PBE+D3 gives MgCr2O4 (Cmcm) a spin moment of Cr of 2.24 μB. In experiments on MgCr2O4 (phase not stated), the ordered moment is 2.63 μB (for Cr, 4.2 K). revPBE gives CrOCl (chromium(III) oxychloride) (Pmmn) (remark: it relaxed far from the starting structure) a spin moment of Cr of 2.45 μB. r2SCAN meta-GGA gives CrCl₂ (chromous chloride) (Pnnm) a spin moment of Cr of 3.40 μB. In the lab, CrCl2 (Pnnm) shows an ordered moment of 3.86 μB (distorted rutile, for Cr). r²SCAN+rVV10 gives AlB2-type chromium diboride a spin moment of Cr of 1.88 μB. When it is measured, the ordered moment is 0.5 μB (hexagonal C32 (AlB2-type), single crystal, for Cr, neutron scattering). PBE+D3 predicts that Cr23C6 (Fm-3m) has a spin moment of Cr of 0.00 μB. r²SCAN+rVV10 predicts that spinel mercury chromium selenide has a spin moment of Cr of 2.93 μB. As measured, it has an ordered moment of 3 μB (for Cr, 2 K, saturation magnetization per Cr ion). DFT (PBEsol) gives Cr5B3 (I4/mcm) a spin moment of Cr of 0.00 μB. MS2 gives Cr₂N (dichromium nitride) (P3̄1m) a spin moment of Cr of 1.63 μB. MS2 predicts that Cu3Au-type CrPt₃ has a spin moment of Cr of 2.71 μB and a spin moment of Pt of 0.02 μB. In experiments on it, the ordered moment is 2.22 μB (for Cr, 300 K, ordered alloy) and the ordered moment is 0.27 μB (Cu3Au (L1_2) type, for Pt, 298 K, antiparallel to Cr moment, neutron diffraction). PBE+D3 gives Cr2(SO4)3 (R-3) (remark: D3 may have made this false) a spin moment of Cr of 2.40 μB. HSE06 hybrid DFT gives PdCrO₂ (R3̄m) a spin moment of Cr of 2.42 μB. In experiments on it, the ordered moment is 2.2 μB (delafossite, single crystal, for Cr, 2 K, single-crystal neutron diffraction). BEEF-vdW gives CrF₂ (chromium difluoride) (P2₁/c) a spin moment of Cr of 3.13 μB. Experiment gives it an ordered moment of 4 μB (distorted rutile, for Cr). HSE06+D3 predicts that Cr₇C₃ (heptachromium tricarbide) (Pnma) has a spin moment of Cr of 2.76 μB. r2SCAN meta-GGA predicts that K₃Cr₂P₃S₁₂ (P2₁/c) has a spin moment of Cr of 2.73 μB. HSE06 hybrid DFT predicts that uvarovite garnet Ca₃Cr₂Si₃O₁₂ has a spin moment of Cr of 2.47 μB. HSE06+D3 gives CrCl₃ (chromium trichloride) (C2/m) (remark: D3 may have made this false) a spin moment of Cr of 2.74 μB. In experiments on CrCl3 (hexagonal), the ordered moment is 2.7 μB (for Cr, neutron diffraction). HSEsol predicts that rutile chromium dioxide has a spin moment of Cr of 1.78 μB. PBE0 predicts that B20 chromium monosilicide has a spin moment of Cr of 2.96 μB. HSE06 hybrid DFT predicts that ZnCr2O4 (Fd-3m) has a spin moment of Cr of 2.45 μB. DFT-LDA gives Ba3Cr2O8 (R-3m) a spin moment of Cr of 0.67 μB. PBE+D3 gives CrF3 (R-3c) (remark: D3 may have made this false) a spin moment of Cr of 2.32 μB. Measurements on it find an ordered moment of 3 μB (rhombohedral VF3 type, for Cr, neutron diffraction). r²SCAN+U gives cubic spinel cadmium chromite a spin moment of Cr of 2.50 μB. SCAN predicts that hexagonal chromium monohydride (P6₃/mmc) has a spin moment of Cr of 2.23 μB. AM05 predicts that Cr5Ge3 (I4/mcm) has a spin moment of Cr of 0.00 μB.